Computed values

1. LaYIn2O6 (space group P3m1): PBEsol density 6.866 g/cm³, mean distance to the nearest neighbour 2.263 Å, lattice constant a 3.651 Å, lattice constant c 11.59 Å, mean distance from the In site to its 4 nearest neighbours 2.201 Å
2. MoSeTe, atomically thin sheet, +4.8% biaxial strain in its plane: PBE (remark: doubtful) electron affinity 4.79 eV
3. trigonal CuCdCrF$_6$ (space group P$\bar{3}$1c, trigonal): r2SCAN net moment 0.33 μB per atom
4. Sr2CuO2Br2 (space group I4/mmm), -2.4% biaxial strain in the (100) plane: PBE+D4 volume 19.1 Å³ per atom [lab value: unstrained Sr2CuO2Br2 (I4/mmm): volume = 19.50 Å³/atom (diffraction)]
5. CrO3 (space group Ama2), -0.8% biaxial strain in the (010) plane: PBE+D3(BJ) lattice constant a 5.703 Å, lattice constant b 8.545 Å, lattice constant c 4.744 Å, density 2.873 g/cm³, mean distance to the nearest neighbour 1.625 Å, shortest distance from Cr to its first shell of neighbours 1.581 Å [lab value: CrO3 (Ama2): a = 5.743, b = 8.557, c = 4.789 Å (diffraction, on the paper's own axes); unstrained CrO3 (orthorhombic, Ama2): density = 2.82 g/cm³ (X-ray)]
6. Ge$_3$S$_4$Se$_2$, atomically thin sheet, on the lattice of Sn3S4Se2: PBE (remark: doubtful) ionization potential 6.34 eV
7. tetragonal ZrMn$_4$Al$_8$ (space group I4/mmm, tetragonal): PBE volume 14.4 Å³ per atom
8. tetragonal LaCu$_2$Si$_2$ (space group I4/mmm, tetragonal): PET-OMAD-S (machine-learned potential) volume 16.5 Å³ per atom